First-principles data

1. marcasite FeTe2 (Pnnm), (001) surface, 3.8 Å film: r²SCAN (remark: doubtful: it includes the strain energy of another functional's geometry) surface energy γ 0.83 J m-2
2. InTe (P63/mmc): HSE06@PBE calculated band gap E_g 0.70 eV; vs measured: InTe (P63/mmc): band gap 2.1 eV (film, 1 layer, scanning tunnelling spectroscopy)
3. Ta2WMo2(010) surface (#69), slab thickness = 6.9 Å: PBEsol surface energy γ 3.08 J m-2
4. Sc2Pt3Si2(010) surface (#55), slab thickness = 8.7 Å: PET-MAD-S 1.6 (machine-learned potential) surface energy γ 1.87 J m-2